ordered InSe₀.₅S₀.₅ (space group R3m), I-for-Se substitution (I(Se)), 1-in-7 replacement by PBEsol+D3 => computed widest gap near the Fermi level 0.310 eV, computed gap between filled and empty levels 0.000 eV
TiMoS₂Se₂ (space group P3m1), neutral S monovacancy (V(S)) (next to 3 Ti), 24-atom supercell, elemental reference states by PET-MAD-S 1.6 (machine-learned potential) (remark: doubtful: it includes the strain energy of another functional's geometry) => formation energy 2.00 eV
Pd₂Ni₃ (space group Immm) by PET-OMat-S (machine-learned potential) => volume 12.7 Å³/atom
CrB-type calcium monosilicide, (1 0 0) facet, 11.2 Å thick film by LDA => work function 3.67 eV
rock-salt germanium carbide (space group Fm3̄m), N-for-C substitution (N(C)), 1-in-16 replacement by optB86b-vdW => density of states within about 0.4 eV of the Fermi level 0.319 states/eV per atom
ordered MoS₁.₅Se₀.₅ (space group P2/m) by LDA => computed smallest direct gap 1.285 eV
yttrium niobate (space group P2₁), (1 0 0) facet, 15.3 Å thick film by GGA-PBE (remark: doubtful: it includes the strain energy of another functional's geometry) => surface energy 0.92 J/m2
GaSc₅N₆ (space group P6̄m2), neutral N monovacancy (V(N)) (site 4 of 4), 36-atom supercell, elemental reference states by PET-OMat-S (machine-learned potential) => formation energy 2.01 eV
3R-tungsten disulfide, Mo-for-W substitution (Mo(W)), 1-in-16 replacement by HSE => computed widest gap near the Fermi level 1.436 eV, computed gap between filled and empty levels 1.436 eV [lab value: undoped WS2 (3R, R3m): optical gap = 2.07 eV]
ordered W₀.₅Mo₀.₅B₂ (space group R3m), (112̄0) facet, 7.5 Å thick film by GGA-PBEsol => work function 4.94 eV
Nb₂SC MAX phase by GGA-PBEsol => lattice constant a 3.267 Å, lattice constant c 11.56 Å [lab value: a = 3.278, c = 11.49 Å (powder XRD)]
wurtzite InN (space group P63mc), (11-20) surface, 5.3 Å film by PW91 => computed band gap 0.41 eV [lab value: bulk InN (P63mc): band gap = 0.7 eV (photoluminescence)]
Si2N2O (space group Cmc21), (010) surface, 8.3 Å film by r²SCAN => electron affinity 3.18 eV
TiSi₂O₆ (space group C2) by rigid-ion Morse (force field) => energy of mixing from SiO2 and TiO2 in the P3221 structure 15.05 meV/atom
In₂Ga₁₄As₁₅Se (space group P1) by r²SCAN => computed widest gap near the Fermi level 0.622 eV, computed gap between filled and empty levels 0.000 eV
CoAgAl₂ (space group P4/mmm) by r²SCAN => volume 13.8 Å³/atom